Cs₃Rb₂AuBi₂ in R3̄m, No. 166 | HISS | calculated bandgap 1.17 eV
Cr8Ru in I4/mmm, (110) surface, 12.1 Å film | DFT (r2SCAN) | calculated bandgap 0.00 eV
K2AlF6, (10-10) film, about 10 Å thick (on the ordered crystal's own axes), with Na for the outermost K | WC | calculated bandgap 0.00 eV
ordered ZrSe₁.₅Te₀.₅ in Cc, No. 9 | rev-vdW-DF2 | calculated bandgap 0.00 eV
WMoSSe3 in P21/m, sheet, 1 layer | optB86b-vdW | calculated bandgap 1.67 eV
Li3VO4 in P2/c | DFT (LDA) | calculated bandgap 2.29 eV [expt.: Li3VO4 (Pmn21): optical gap 3.87 eV (single crystal, UV-visible transmission edge)]
(001)-oriented Ag₂Cu₃ surface in I4/mmm, No. 139, 8.7 Å slab | vdW-DF-cx | calculated bandgap 0.00 eV
ScPb₂ in P2₁/m, No. 11 | hybrid DFT (HSE06) | calculated bandgap 0.00 eV
Hg2ZnSTe2 in I-4m2, (100) surface, 4.3 Å film | HSEsol | calculated bandgap 1.70 eV
Zr₃NO in R3̄, No. 148 | DFT (r2SCAN) | calculated bandgap 0.00 eV
(100)-oriented BaSn₂Ge₂ surface in I4/mmm, No. 139, 9.8 Å slab | hybrid DFT (HSE06) | calculated bandgap 0.00 eV
Nb₄Ru₅Ni in C2/m, No. 12 | DFT (PBEsol) | calculated bandgap 0.00 eV
ordered CdS₀.₂Se₀.₈ in I4̄m2, No. 119 | hybrid DFT (HSE06) | calculated bandgap 1.55 eV
half-Heusler LuPdBi in F4̄3m, No. 216 | HSE12s | calculated bandgap 0.00 eV
Sc₂NiGa in P4/mmm, No. 123 | hybrid DFT (HSE06) | calculated bandgap 0.00 eV
Sc₂PTe₂ in R3̄m, No. 166, 2D sheet, 1 monolayer | r²SCAN+D3(BJ) | calculated bandgap 0.00 eV